| Crystal | Space group | System | Theory | Remark | Result | observed |
|---|---|---|---|---|---|---|
| La3Au | P4/mmm, no. 123 | - | PET-OMat-S (machine-learned potential) | - | polycrystalline shear modulus in the Voigt-Reuss-Hill approximation 17.08 GPa; modulus of elasticity (Hill average) 43.30 GPa; elastic constant C11 60.72 GPa; elastic constant C12 19.26 GPa; elastic constant C13 23.72 GPa; elastic constant C33 33.91 GPa | - |
| PtPd | P63/mmc, no. 194 | in the PtAu lattice | PBEsol+DMFT | - | largest lasting magnetic moment of any d shell in the paramagnetic regime 0.123 μ_B; largest equal-time local magnetic moment of any d shell 0.748 μ_B; mass enhancement m*/m 1.117 | - |
| chalcopyrite ZnSnAs2 | I-42d, no. 122 | under biaxial strain of -0.5% in the (001) plane | HSE06 | - | volume per atom 25.4 Å³/atom | unstrained ZnSnAs2 (I-42d): volume 25.04 Å³/atom (diffraction) |
| ordered ScAgAl0.75In0.25 | Imm2, no. 44 | - | optB88-vdW | - | mean density of states in a window of roughly ±0.4 eV centred on EF 0.709 states/eV per atom | - |
| RbKAgRhH6 | P3m1, no. 156 | - | PET-OMAD-S (machine-learned potential) | - | E_form -0.27 eV atom⁻¹ | - |
| ordered AgZnAl0.5Ga0.5Se3 | P1, no. 1 | - | r2SCAN+D4 | - | E_form -0.68 eV atom⁻¹ | - |
| SnGe3Si6 | Imm2 | +3% biaxial strain in the (100) plane | HSE06 | - | calculated bandgap energy 0.43 eV | - |
| ZrNb4 | C2/m, no. 12 | - | PBEsol | without LO-TO splitting | highest phonon wavenumber at q = 0 (without LO–TO splitting) 173 1/cm | - |
| HZnOF | Pnma, no. 62 | - | LDA | - | volume per atom 9.0 Å³/atom | volume 9.38 Å³/atom (diffraction) |
| ordered NbW0.5Mo0.5 | P4/mmm, no. 123 | - | r2SCAN | - | a 3.222 Å; unit-cell parameter c 6.449 Å; density 11.55 g/cc; average nearest-neighbor distance 2.789 Å; average distance between Nb and its 8 nearest neighbours 2.791 Å | - |
| AlPOTeSe2 | P1, no. 1 | - | LDA | doubtful: it includes the strain energy of another functional's geometry | E_form -0.79 eV atom⁻¹ | - |
| MgLaNi2P2 | P-3m1, no. 164 | under biaxial strain of -1.5% in the (11-20) plane | MACE-MPA-0 (machine-learned potential) | - | E(ε) − E(0) 3.961 meV/atom; average of the two in-plane principal stresses (tension taken as positive) -2.624 GPa | - |